First-principles data

orthorhombic La2Ag2ZnHgGa4 (space group C222) by PBEsol+D3(BJ) (remark: doubtful: it includes the strain energy of another functional's geometry) → energy of mixing from LaAgZnGa2 and LaAgHgGa2 in the I-4m2 structure -2.721 meV/atom
tetragonal CaPdSi (space group P4/nmm) by HSE06 → bulk modulus 66 GPa
triclinic In2AlGaSe6 (space group P1) by vdW-DF2 → volume 30.7 Å³ per atom
cubic Sc2GeSe4 (space group Fd-3m) by r2SCAN → hole mass (harmonic mean over directions) 0.392 m_e
InSn (space group P4/mmm) by HSE06 (remark: without LO-TO splitting) → top optical phonon 80 cm⁻¹
Hf2SiC (space group P63/mmc) by MACE-MPA-0 (machine-learned potential) (remark: without LO-TO splitting) → top optical phonon 480 cm⁻¹
tetragonal Cd2SnSiN4 (space group I-4) by PET-OMAD-S (machine-learned potential) (remark: without LO-TO splitting) → top optical phonon 779 cm⁻¹
rhombohedral AuSn2 (space group R-3m), under +1.5% shear between [11-20] and [0001] by r2SCAN (remark: without LO-TO splitting) → top optical phonon 106 cm⁻¹
monoclinic InGaAlP2As (space group Cm) by sX-LDA (remark: doubtful: it includes the strain energy of another functional's geometry) → energy of mixing from Ga2AlP2As and In2AlP2As in the Cm structure 7.455 meV/atom
Co5Pd (space group P-3m1) by r2SCAN → density of states within about 0.2 eV of the Fermi level 0.764 states/eV per atom, spin polarisation near the Fermi level -63.64 %, largest spin moment on one atom 2.013 μB
monoclinic ZrTiSe4 (space group P2/m) by LDA → volume 21.9 Å³ per atom [expt.: volume 23.13 Å³/atom (diffraction)]
trigonal SrMn2Sb2 (space group P-3m1), under biaxial strain of +1% in the (0001) plane by SevenNet-l3i5 (machine-learned potential) (remark: not the ground state) → lowest optical phonon at the zone centre (negative if imaginary) 47.22 cm⁻¹
tetragonal RbK2OCl (space group P4/mbm) by LDA → volume 25.1 Å³ per atom
cubic IrRhZnAl (space group F-43m), under biaxial strain of -2.4% in the (110) plane by optB88-vdW → density of states within about 0.2 eV of the Fermi level 0.254 states/eV per atom, mean Fermi velocity 8.971 10⁵ m/s, energy relative to the unstrained cell 20.46 meV/atom, mean in-plane stress, positive in tension -10.46 GPa
rhombohedral RbTlBa2Br6 (space group R3) by PBEsol → lowest optical phonon at the zone centre (negative if imaginary) 31.98 cm⁻¹, mean electronic relative permittivity 3.076, long-wavelength refractive index (mean over directions) 1.754, birefringence (extraordinary less ordinary index) -0.024
In2Ga2AsSb3 (space group P-4m2) by LDA → theoretical band gap 0.00 eV